At the HSE06 level, Pb4SSeTe2 (Pmm2) (+1.6% biaxial strain in the (001) plane, other dimensions held) (remark: doubtful: the step to a band edge, which was taken from another method's bands, may not hold here) shows a computed band gap of 1.06 eV. Measurements on unstrained ZnO (P63mc) find a band gap of 3.2 eV (bulk). According to GW (G0W0@PBEsol), wurtzite ZnO (P63mc) (+1.2% uniaxial strain along [0001]) has a computed minimum direct band gap of 1.830 eV. According to revPBE, a 2D sheet of platinum ditelluride (PtTe2) (+4% equibiaxial in-plane strain) has a ΔE vs. the undeformed cell of 34.88 meV per atom and an avg. in-plane σ_2D (tension > 0) of 2.839 N/m. In the lab, AlN (wurtzite, P63mc) shows a static permittivity of 8.8. According to r2SCAN+D4, layered hexagonal AlN (P63/mmc) has a static relative permittivity of 18.6. According to PBE+D3(BJ), WMo3S7Se (P3m1) (-3% uniaxial strain along [1-100]) has a computed minimum direct band gap of 1.405 eV. According to optB88-vdW, MgGe2ZrO5 (P3m1, no. 156) ((0001) in-plane biaxial strain of -0.75%) has a computed band gap of 0.89 eV. According to PBE, the ruthenium palladium germanide RuPdGe2 (P2_1, no. 4) has a mean atomic volume of 15.4 Å3/atom. According to PET-MAD-S 1.6 (machine-learned potential), La4SbAs3 (Pm-3m) has a minimum optical phonon frequency ω_min at the Γ point (imaginary modes negative) of 65.37 1/cm. At the r2SCANh level, the strontium titanium tin oxide Sr2TiSnO6 (I4/m, no. 87) (uniaxially strained by +1.6% along [100], zero transverse strain) shows a computed minimum direct band gap of 4.330 eV. According to PET-MAD-S 1.6 (machine-learned potential), the gallium indium oxide GaInO3 (R3, no. 146) has a C44 of 52.09 GPa. In experiments on unstrained Sb2S3 (Pnma), the volume is 24.37 Å³/atom (diffraction). At the PBE+D3(BJ) level, antimony trisulfide (Sb2S3) (Pnma, no. 62) (uniaxially strained by -1.5% along [010]) shows a mean atomic volume of 23.4 Å3/atom. At the HSE06@PBE level, the rubidium cesium platinum iodide RbCsPtI6 (F-43m, no. 216) shows a computed band gap of 1.05 eV. At the PBE level, Hf3InN4 (Pm-3m) shows a minimum optical phonon frequency ω_min at the Γ point (imaginary modes negative) of 118.2 1/cm. According to r2SCAN, monoclinic hafnium oxide ((001) in-plane biaxial strain of -1.5%) has an average electron effective mass of 1.36 m0. Experiment gives In0.5Ga1.5O3 (alloy, monoclinic beta-Ga2O3 type (dominant), C2/m) a band gap of 4.55 eV (film). At the HSE06@PBE level, the indium gallium oxide InGa3O6 (R3, no. 146) ((0001) in-plane biaxial strain of -1.5%) shows a computed minimum direct band gap of 4.315 eV. At the PBEsol level, Ru4SbP (P4mm, no. 99) shows an average DOS within approximately ±0.2 eV of the Fermi level of 0.928 states/eV per atom. According to PBE, the scandium yttrium aluminum oxide ScYAl2O6 (P-3m1, no. 164) has a hole conductivity effective mass (directional harmonic mean) of 1.200 m0. At the PW91 level, Ge3ZrO8 (Cmmm, no. 65) (remark: doubtful: it includes the strain energy of another functional's geometry) shows a formation energy per atom of -1.63 eV atom⁻¹. According to SevenNet-0 (machine-learned potential), the rubidium strontium barium bromide Rb2SrBaBr6 (P2_1/c, no. 14) has a formation energy per atom of -2.13 eV atom⁻¹. According to PBEsol, TiHI (P6_3/mmc, no. 194) has a mean atomic volume of 23.8 Å3/atom. At the PBEsol level, the erbium tantalum carbide ErTaC2 (R-3m, no. 166) shows an average DOS within approximately ±0.2 eV of the Fermi level of 1.504 states/eV per atom, an average v_F of 1.011 10⁵ m/s, a spin polarization P close to the Fermi level of -87.13 % and a maximum local spin moment of 2.733 μ_B. At the PBEsol level, Fe2SeTe (P-6m2, no. 187) shows an average DOS within approximately ±0.2 eV of the Fermi level of 0.988 states/eV per atom, a spin polarization P close to the Fermi level of -23.20 % and a maximum local spin moment of 1.670 μ_B. At the LDA level, GeSi2O6 (C222, no. 21) shows an average electron effective mass of 0.55 m0. According to WC, the magnesium cadmium zinc oxide MgCd3Zn2O6 (P3m1, no. 156) has a mean atomic volume of 13.8 Å3/atom.